- Cs2ZnSeSO6 (space group R3m, No. 160): PBEsol a-axis lattice constant 5.528 Å, c lattice constant 21.00 Å, D_calc 4.823 g/cm3, mean nearest-neighbor separation 1.944 Å
- rock salt LaN: PBEsol a-axis lattice constant 5.249 Å, D_calc 7.021 g/cm3, mean nearest-neighbor separation 2.625 Å [expt.: a = 5.299 Å (powder X-ray diffraction), density 6.85 g/cm³ (cubic, theoretical density)]
- Sc3InN4 (space group R-3m, No. 166), +1.5% strain applied along the [1-100] axis: PBE a-axis lattice constant 3.268 Å, c lattice constant 31.32 Å, D_calc 5.307 g/cm3, mean nearest-neighbor separation 2.265 Å, minimum distance from In to its nearest neighbors 2.322 Å, distance from In to its farthest first-shell neighbor 2.358 Å
- CuPt-ordered GaAlAs2 (space group R3m), at 0.5 GPa: r2SCAN a-axis lattice constant 4.003 Å, c lattice constant 19.61 Å, D_calc 4.514 g/cm3, mean nearest-neighbor separation 2.450 Å, minimum distance from Ga to its nearest neighbors 2.452 Å, distance from Ga to its farthest first-shell neighbor 2.454 Å